First-principles data

LDA predicts that VTiCN in #123 ([001] axis strained uniaxially by +2%) has a volume of 9.0 A^3/atom.
PBEsol predicts that WSnO4 in Pnna (-1% biaxial strain in the (100) plane) has a volume of 13.4 A^3/atom. Experimentally, unstrained WSnO4 (Pnna) has a volume of 13.65 Å³/atom (diffraction).
HSE06@PBE gives Cs2NaBiF6 in P4/mmm a theoretical band gap of 4.44 eV.
GFN1-xTB (tight binding) gives TiO2 in P3221 (+2.4% biaxial strain in the (11-20) plane) (remark: doubtful) a conduction-band effective mass of 2.23 m_0. Experiment gives unstrained TiO2 (anatase, I41/amd) an electron mass of 1 m_e (single crystal).
PBEsol predicts that CaCuSnO4 in #107 has a volume of 11.6 A^3/atom.
HSE03 predicts that Cd8Se3Te5 in Pm (-2.4% uniaxial strain along [010]) has a theoretical minimum direct band gap of 0.847 eV.
r²SCAN predicts that Zr2CSn MAX phase in P63/mmc has a volume of 18.1 A^3/atom.
HSE06@PBE predicts that ZrSn3C4 in #215 has a theoretical band gap of 2.70 eV.
mBJ gives YLuAl2O6 in #164 a hole effective mass mh* harmonically averaged over directions of 1.742 m_0.
r²SCAN predicts that LiPN2 in #122 (biaxially strained by -1% in the (001) plane) has a hole effective mass mh* harmonically averaged over directions of 1.314 m_0.
LDA predicts that LuBiSc2O6 in #123 has a theoretical band gap of 1.30 eV.
LDA (VWN) predicts that FePt in Pm-3m (remark: not the ground state) has a magnetization M of 1.69 μB per atom. Experiment gives FePt (P4/mmm) a saturation moment per atom of 1.7 μB (magnetization).
r²SCAN predicts that IrAl3 in R-3m (-2.4% uniaxial strain along [1-100], other dimensions held) has an avg. NN distance rNN of 2.605 Å, a smallest first-neighbour distance of aluminum of 2.556 Å and a distance from aluminum to the furthest atom in its first coordination sphere of 2.878 Å.
rigid-ion Morse (force field) predicts that CaZnO2 in #156 has a volume of 15.0 A^3/atom.
GW (G0W0@LDA) predicts that tetragonal perovskite BTO has a theoretical minimum direct band gap of 3.672 eV. In the lab, it shows a smallest direct gap of 3.05 eV (tetragonal, single crystal, 298 K, from k^2 extrapolation, optical absorption edge).
CHGNet 0.3.0 (machine-learned potential) gives Ge5Si3 in P3m1 (-1.6% uniaxial strain along [11-20]) a lowest Γ-point phonon frequency excluding acoustic modes (imaginary reported as negative) of 20.36 1/cm.
rVV10 predicts that A15 Cr3Pt (initial symmetry P42/mmc) has a density of electronic states g(E) within roughly 0.2 eV on either side of the Fermi level of 1.603 states/eV per atom and an energy per atom referenced to the P63/mmc structure of 8.11 meV atom⁻¹.
Stillinger-Weber (force field) predicts that a nanosheet of WMoSe4 (biaxial in-plane strain ε = +3%) (remark: without LO-TO splitting) has a highest-frequency Γ mode without LO–TO splitting of 392 1/cm.
PBE predicts that Co4HfZrSi4 in #12 (biaxially strained by -1.6% in the (001) plane) has a volume of 13.3 A^3/atom.
PBEsol predicts that BaSiO3 (barium metasilicate) in #38 (biaxially strained by +2% in the (001) plane) has a volume of 13.5 A^3/atom.
PBE gives Ti4Mo2CN in #164 (at p = 8 GPa) a volumetric strain of -3.902 %.
PBEsol predicts that NbVW2 in #10 (P2/m site ordering, fraction of unlike pairs = 50%) has a density of electronic states g(E) within roughly 0.4 eV on either side of the Fermi level of 0.749 states/eV per atom.
PBE0 predicts that In2TeS in #69 ([001] axis strained uniaxially by -0.8%) has a theoretical minimum direct band gap of 0.857 eV.
PBEsol predicts that pyrite-type CdSe2 in Pa-3 has a hole effective mass mh* harmonically averaged over directions of 0.372 m_0.